First-principles data

- zinc-blende InP (F-43m), (110) surface, 22.9 Å film: HSE06@PBE electron affinity (EA) 4.0 eV; vs experiment: electron affinity = 4.4 eV ((110) face, derived from the photoelectric threshold)
- LiPd₂Sn (No. 225), platinum substitutional on palladium (Pt_{Pd}), substituted fraction x = 1/16: r2SCAN mean density of states in a window of roughly ±0.4 eV centred on EF 0.378 states/eV per atom
- WMoTe4 (P-6m2), neutral Te vacancy (next to 3 Mo), 24-atom cell: HSE06@PBE calculated largest gap near EF 0.628 eV, calculated gap between the highest occupied and lowest unoccupied levels 0.628 eV
- Ta₃Al₅ (No. 123), silicon substitutional on aluminum (Si_{Al}) (next to 8 Al and 4 Ta), doped with 20% silicon: r2SCAN mean density of states in a window of roughly ±0.4 eV centred on EF 0.462 states/eV per atom
- Cu₂ZnSiSe₄ (No. 82), antimony substitutional on silicon (Sb_{Si}), substituted fraction x = 1/4: PBEsol a-axis lattice constant 5.568 Å, lattice constant c 11.05 Å, average bond length at the dopant site (4 nearest neighbors) 2.649 Å, relative change in volume per atom 2.891 %
- ordered In₀.₄Ga₀.₆P (No. 160), (112̄0) surface plane, film 5.9 angstroms in thickness: rSCAN calculated band-gap energy 0.7 eV; vs experiment: In0.4Ga0.6P (alloy, F-43m): optical gap = 1.85 eV (continuous film 3-3.5 nm thick on GaP(111), made by In ion implantation and annealing, optical absorption edge extrapolation)
- ordered MgGe₀.₅Si₀.₅N₂ (No. 7): PBEsol G_Hill 93.67 GPa, aggregate Young's modulus Y (VRH) 237.0 GPa, Voigt-Reuss-Hill Poisson ratio ν_VRH 0.265
- ordered Sc₀.₄In₀.₂Al₀.₄N (No. 44): PBE (remark: doubtful: it includes the strain energy of another functional's geometry) heat of formation -1.1 eV/atom
- TaBi (No. 109): SevenNet-0 (machine-learned potential) atomic volume 24 Å³ per atom
- CdMn₂S₄ (No. 227): PBE (remark: not the ground state) calculated band-gap energy 0.0 eV
- Ba₃TiO₅ (No. 140): LDA (remark: doubtful: it includes the strain energy of another functional's geometry) heat of formation -3.2 eV/atom
- monoclinic Na₂CO₃, boron substitutional on carbon (B_{C}), substituted fraction x = 1/8: PBE0@PBE calculated largest gap near EF 4.391 eV, calculated gap between the highest occupied and lowest unoccupied levels 1.797 eV, net magnetic moment of the simulation cell (spin only) 0.972 μ_B, maximum atom-resolved spin moment 0.174 μ_B
- Ir2P (Fm-3m), (111) surface, 12.9 Å film: PET-OMAD-S (machine-learned potential) surface energy σ 2.3 J/m²
- CdSiCS (No. 156), (112̄0) surface plane, film 5.0 angstroms in thickness: AM05 WF 4.3 eV
- shcherbinaite (V₂O₅), nitrogen substitutional on oxygen (N_{O}) (1-fold site), doped with 5% nitrogen: PBE+D3(BJ) a-axis lattice constant 3.566 Å, lattice parameter b 11.71 Å, lattice constant c 4.268 Å, mean separation between the doped site and its nearest neighbour (NN) 1.670 Å, relative change in volume per atom -0.986 %
- Mg₂CdO₃ (No. 164), phosphorus substitutional on oxygen (P_{O}) (next to 3 Cd and 3 Mg), substituted fraction x = 1/12: PBE (remark: doubtful) net magnetic moment of the simulation cell (spin only) 0.375 μ_B, maximum atom-resolved spin moment 0.094 μ_B
- PbF₄ (No. 139), isolated sheet, 1L: r2SCAN+D3(BJ) E_vac − E_VBM 11.1 eV
- GeSi2 (C2/m): PBEsol calculated largest gap near EF 0.352 eV, calculated gap between the highest occupied and lowest unoccupied levels 0.352 eV
- In2Ga3PAs4 (R3m), (11-20) surface, 6.1 Å film: HSE06+D3(BJ) calculated minimum direct band gap 1.265 eV
- MgZn2O3 (P3m1), Au substituting for Mg, under +0.75% of biaxial strain in the (0001) plane ({111} on the underlying cubic axes), 1 in 4: PBE ΔE_sub 7.0 eV
- ordered NbS₀.₅Te₁.₂₅Se₀.₂₅, isolated sheet: optB86b-vdW (remark: doubtful) WF 5.2 eV
- CrP (P63/mmc): LDA calculated band-gap energy 0.0 eV
- WSiC₂ (No. 156): SevenNet-0 (machine-learned potential) G_Hill 56.19 GPa, aggregate Young's modulus Y (VRH) 155.6 GPa, C11 315.9 GPa, C12 169.6 GPa, C13 178.9 GPa, C33 343.9 GPa
- ZnSnO3 (C2/m), (100) surface, 12.6 Å film: PET-MAD-S 1.6 (machine-learned potential) surface energy σ 0.7 J/m²